DFT results

formula & space group & system & functional & mean atomic volume [Å3/atom] & experiment \\
\hline
tetragonal BS & I4/m & - & r²SCAN & 13.6 & - \\
orthorhombic sodium cadmium tin sulfide (Na$_{2}$CdSnS$_{4}$) & Pmn2$_{1}$ & - & r2SCAN+rVV10 & 26.5 & - \\
tetragonal Ti$_{7}$NbN$_{8}$SBr$_{7}$ & P4mm & - & r²SCAN & 21.6 & - \\
CaSnN2 & Fd-3m & - & r²SCAN & 13.0 & - \\
cubic ordered Zr$_{0.75}$Ti$_{0.25}$N & Pm$\bar{3}$m & - & r²SCAN & 11.5 & - \\
orthorhombic lead lutetium copper selenide (PbLuCuSe$_{3}$) & Pnma & - & HSE06 & 23.8 & - \\
orthorhombic ordered Mg$_{0.5}$Zn$_{0.5}$Sb$_{2}$ & F222 & - & r2SCAN+rVV10 & 28.9 & - \\
rhombohedral cadmium aluminum telluride (CdAl$_{2}$Te$_{4}$) & R$\bar{3}$m & - & HSE06+D3 & 30.0 & - \\
CaMg2Bi2 & P-3m1 & - & r²SCAN & 30.1 & volume = 29.76 Å³/atom (diffraction) \\
MgScGaS4 & Pnma & no spin & r²SCAN & 20.8 & - \\
LaAlN2 & P21/c & - & HSE06 & 14.6 & - \\
tetragonal Hf$_{5}$BN$_{4}$ & I4/m & - & r²SCAN & 12.0 & - \\
rhombohedral ordered PbHf$_{0.75}$Ti$_{0.25}$O$_{3}$ & R3 & - & r²SCAN & 13.8 & - \\
tetragonal FeCoNi$_{2}$ intermetallic & P4/mmm & - & r²SCAN & 11.0 & - \\
rhombohedral magnesium manganese titanium oxide (Mg$_{2}$MnTi$_{3}$O$_{8}$) & R3m & - & r²SCAN & 10.9 & - \\
rhombohedral GeSe & R$\bar{3}$m & - & r2SCAN+rVV10 & 23.9 & GeSe (Pnma): volume = 22.57 Å³/atom (diffraction) \\